First-principles data

Calculations on TlHgInBr5Cl (P1) with PBEsol yield a volume of 33.3 Å³ per atom.
Calculations on Cd2Hg3S3Se2 (Imm2) with Stillinger-Weber (force field) yield a volume of 26.1 Å³ per atom.
Calculations on MgHgI2 (R-3m) with HSE06 yield a volume of 46.1 Å³ per atom.
With r2SCAN, we obtain for V4NiPd2 (Cmmm) a volume of 13.5 Å³ per atom.
With HSE06, we obtain for ferroelectric LiNbO3 a volume of 10.5 Å³ per atom. Experiment gives LiNbO3 (R3c) a volume of 10.55 Å³/atom (diffraction).
Calculations on Sc8ZnCuSe2S4 (C2/m) with r2SCAN yield a volume of 18.9 Å³ per atom.
With MACE-MPA-0 (machine-learned potential), we obtain for Rb2SrZn2S4 (C2/m) a volume of 27.5 Å³ per atom.
With HSE06, we obtain for Zr4Au4AlGa3 (P-43m) a volume of 20.5 Å³ per atom.
With r2SCAN, we obtain for ScIn3Ti2Zn2N2 (Fmmm) a volume of 17.0 Å³ per atom.
Calculations on PtAu8Ag6 (R-3) with PET-OMAD-S (machine-learned potential) yield a volume of 17.0 Å³ per atom.
With PET-OMat-S+D3(BJ) (machine-learned potential), we obtain for cubic perovskite CsCaH3 a volume of 19.0 Å³ per atom.
Calculations on AgBO2 (C2/c) with BLYP+D3(BJ) yield a volume of 12.3 Å³ per atom.
Calculations on RbKSe5 (Cm) with PBEsol yield a volume of 28.8 Å³ per atom.
Calculations on ZrNi2Si (P63/mmc) with r2SCAN yield a volume of 13.7 Å³ per atom.
Calculations on Cd2ZnSe3 (Imm2) with Stillinger-Weber (force field) yield a volume of 25.9 Å³ per atom.
With SevenNet-0 (machine-learned potential), we obtain for Ti2TaMn3 (P4/mmm) a volume of 13.6 Å³ per atom.
With PBEsol, we obtain for ordered Zn0.375Cd0.625S (Cm) a volume of 22.6 Å³ per atom.
Calculations on CaHOAt (C2/m) with PBEsol yield a volume of 21.5 Å³ per atom.
With PET-MAD-S 1.6 (machine-learned potential), we obtain for Sn5CdTe3Se3 (P1) a volume of 30.5 Å³ per atom.
Calculations on LaAlPb2 (P-3m1) with r2SCAN (remark: doubtful: this method may have relaxed the cell to another structure than the given one) yield a volume of 30.4 Å³ per atom.
With r2SCAN, we obtain for HfIrSb (P-42m) a volume of 21.4 Å³ per atom.
Calculations on BaZn2Sb2 (Pnma) with r2SCAN yield a volume of 27.9 Å³ per atom.
Calculations on L12 Fe3Al (Pm-3m) with HSE06 yield a volume of 12.9 Å³ per atom.
With MACE-MPA-0 (machine-learned potential), we obtain for Zn2CuAg12 (Immm) a volume of 17.2 Å³ per atom.